Crystal & Symmetry & Case & Functional & Remark & Result & observed \\
\hline
NaBVO$_{4}$ & I$\bar{4}$, no. 82 & - & MACE-MPA-0 (machine-learned potential) & - & lowest zone-center optical phonon frequency (negative if imaginary) 119.1 cm-1 & - \\
Ba$_{2}$Al & I4/mmm, no. 139 & - & PBEsol+D3+SOC & - & computed E$_{gap}$ 0.0 eV & - \\
In$_{2}$Al$_{5}$As$_{5}$P$_{2}$ & R3m, no. 160 & - & DFT-r2SCAN & - & density 4.016 g cm⁻³; average nearest-neighbor distance ⟨d$_{NN}$⟩ 2.464 Å; a-axis lattice constant 4.053 Å; c-axis lattice parameter 69.84 Å; avg. NN distance at the P site (4 neighbors) 2.472 Å & - \\
Li2Mg2SbP & P4mm & - & DFT-PBEsol & - & mean atomic volume 21 Å^3/atom & - \\
LuCu$_{2}$ & Fd$\bar{3}$m, no. 227 & - & WC & - & N(E) within ~0.2 eV of E$_{F}$ 0.727 states/eV per atom & - \\
Mg$_{2}$HgZn$_{3}$Se$_{6}$ & P3m1, no. 156 & - & DFT-PBEsol & - & lowest zone-center optical phonon frequency (negative if imaginary) 20.31 cm-1 & - \\
Sr3Ca3GeO8 & C2/m & +3% biaxial strain in the (001) plane & DFT-HSE06 & - & computed direct gap E$_{g}$,dir 3.596 eV & - \\
dipalladium silicide & Immm, no. 71 & - & DFT-r2SCAN & - & mean atomic volume 14 Å^3/atom & Pd2Si (P-62m): volume 13.94 Å³/atom (diffraction) \\
Ti$_{2}$Au$_{3}$Ag & P4mm, no. 99 & fixed Sc$_{2}$Au$_{3}$Ag cell & DFT-PBEsol & - & product of resistivity and electron mean free path, averaged over directions 24.70 10⁻¹⁶ Ω m²; basal-plane ρλ 21.29 10⁻¹⁶ Ω m²; ρ$_{0}$ × λ (∥ c) 36.34 10⁻¹⁶ Ω m² & - \\
ordered Cd$_{0.125}$Mg$_{0.875}$O & P3m1, no. 156 & - & MACE-MPA-0+D3(BJ) (machine-learned potential) & - & mean atomic volume 12 Å^3/atom & - \\
HfFeIrIn & F-43m & +2.4% biaxial strain in the (110) plane & OFR2 & - & N(E) within ~0.2 eV of E$_{F}$ 0.265 states/eV per atom; average Fermi velocity 2.187 10⁵ m/s; energy difference ΔE with respect to the unstrained lattice 19.50 meV/atom; mean in-plane stress σ$_{∥}$ (positive = tensile) 8.057 GPa & - \\
MoCu$_{6}$Al & P4/mmm, no. 123 & - & DFT-PBEsol & - & N(E) within ~0.2 eV of E$_{F}$ 0.364 states/eV per atom; elastic constant C$_{11}$ 295.5 GPa; elastic constant C$_{12}$ 43.35 GPa; elastic constant C$_{13}$ 149.8 GPa; elastic constant C$_{33}$ 222.0 GPa; elastic constant C$_{44}$ 96.61 GPa & - \\
Be3ZnS3Se & P3m1 & - & DFT-PBEsol & - & static dielectric constant 8 & - \\
W$_{5}$Nb$_{3}$ & P$\bar{4}$m2, no. 115 & - & PET-MAD-S 1.6 (machine-learned potential) & - & isotropic shear modulus μ (Hill approximation) 97.82 GPa; Young's modulus E in the Hill approximation 253.2 GPa; elastic constant C$_{11}$ 381.7 GPa; elastic constant C$_{12}$ 120.2 GPa; elastic constant C$_{13}$ 116.0 GPa; elastic constant C$_{33}$ 380.5 GPa & - \\
ordered Ta$_{0.5}$Nb$_{0.5}$Au & P4/mmm, no. 123 & - & DFT (LDA) & without LO-TO splitting & highest phonon wavenumber at q = 0 (without LO–TO splitting) 204 cm-1 & - \\
ordered ZrSe$_{0.5}$S$_{0.5}$ & Imma, no. 74 & - & DFT-HSE06 & - & incompressibility 93 GPa & - \\